Computed values

YNdO3 (space group P3m1)
functional: PET-OMat-S (machine-learned potential)
volume: 14.7 Å³/atom

O$_2$Si (space group P6$_2$22), +1.5% uniaxial strain along [1-100]
functional: PBEsol
volume: 13.9 Å³/atom
lab value: unstrained O2Si (P6222): volume 13.23 Å³/atom (diffraction)

Cd$_5$Se$_2$Te$_3$ (space group I-4m2), at 2 GPa
functional: PBE
volume: 32.0 Å³/atom

AlF3 (space group Cmcm)
functional: PBE
volume: 12.9 Å³/atom
lab value: volume 12.36 Å³/atom (diffraction)

N$_5$Nb$_3$TaV (space group Cm)
functional: r2SCAN
volume: 10.4 Å³/atom

B$_4$CoFePd$_2$ (space group Pm)
functional: LDA
volume: 8.7 Å³/atom

HfMoTiN3 (space group Imm2)
functional: PBE
volume: 10.6 Å³/atom

cubic BaF2 (space group Fm-3m)
functional: MACE-MPA-0 (machine-learned potential)
volume: 20.9 Å³/atom
lab value: volume 19.86 Å³/atom (diffraction)

S$_3$Se$_5$W$_4$ (space group P3m1), -1% biaxial strain in the (0001) plane
functional: PET-MAD-S 1.6+D3(BJ) (machine-learned potential)
volume: 19.3 Å³/atom

layered LiO$_2$Ti
functional: PBE
volume: 9.2 Å³/atom

Mo$_4$S$_3$Se$_5$ (space group P3m1), -1.6% biaxial strain in the (0001) plane
functional: PBE+D3(BJ)
volume: 18.3 Å³/atom

MgO$_2$Zn (space group P3m1), at 2.5 GPa
functional: PBE
volume: 12.1 Å³/atom

BaCuFTe (space group P4/nmm)
functional: WC
volume: 22.2 Å³/atom

NaCl-type MoN
functional: PBE
volume: 10.3 Å³/atom
lab value: MoN (P63mc): volume 10.01 Å³/atom (diffraction)

C$_2$CrTa (space group P4/mmm)
functional: PBE
volume: 10.3 Å³/atom

BaCaTi2O6 (space group P4/mmm), -1% uniaxial strain along [001]
functional: PET-OMAD-S (machine-learned potential)
volume: 11.9 Å³/atom

CoNi$_3$Si$_4$ (space group R3)
functional: PET-OMAD-S (machine-learned potential)
volume: 11.0 Å³/atom

Pt$_6$SnZn (space group P4/mmm)
functional: PBE
volume: 15.9 Å³/atom

LaOF (space group F-43m)
functional: BLYP
volume: 16.6 Å³/atom
lab value: LaOF (R-3m): volume 15.96 Å³/atom (diffraction)

MgCdZn2S4 (space group Amm2), +3.6% biaxial strain in the (010) plane
functional: PET-OMat-S (machine-learned potential)
volume: 23.4 Å³/atom

AlBP$_2$ (space group P-3m1)
functional: r2SCAN+rVV10
volume: 13.8 Å³/atom

Se$_2$Si (space group I-42d)
functional: PBE
volume: 27.5 Å³/atom
lab value: Se2Si (Ibam): volume 28.28 Å³/atom (diffraction)

GaAlN2 (space group P3m1)
functional: AM05
volume: 11.0 Å³/atom

antifluorite Li2S (space group Fm-3m), -2% biaxial strain in the (001) plane
functional: AM05
volume: 15.0 Å³/atom
lab value: unstrained Li2S (Fm-3m): volume 15.62 Å³/atom (diffraction)

PtSiTi (space group Pnma), -2% biaxial strain in the (010) plane
functional: PET-MAD-S 1.6 (machine-learned potential)
volume: 14.5 Å³/atom

CrHf$_2$N$_5$Nb$_2$ (space group R3m), -1.5% biaxial strain in the (0001) plane
functional: SevenNet-0 (machine-learned potential)
volume: 10.9 Å³/atom

PW (space group P6$_3$/mmc), at 2.5 GPa, started as wurtzite
functional: PET-OMat-S (machine-learned potential)
volume: 17.8 Å³/atom
lab value: PW (Pnma) at ambient pressure: volume 14.39 Å³/atom (diffraction)

antiperovskite Fe$_3$GaN
functional: PET-OMat-S (machine-learned potential)
volume: 10.3 Å³/atom

Cl$_4$CuGa (space group P2/m)
functional: PBE+D3(BJ)
volume: 21.2 Å³/atom
lab value: Cl4CuGa (P-42c): volume 24.90 Å³/atom (288 K, diffraction)

Au$_3$Ni$_3$Sn$_2$ (space group Pm), +1% biaxial strain in the (001) plane
functional: PBE
volume: 16.6 Å³/atom

In$_2$SSe (space group P-6m2)
functional: PET-OMat-S+D3(BJ) (machine-learned potential)
volume: 27.8 Å³/atom

SrMg2Bi2 (space group P-3m1)
functional: MACE-MPA-0 (machine-learned potential)
volume: 32.6 Å³/atom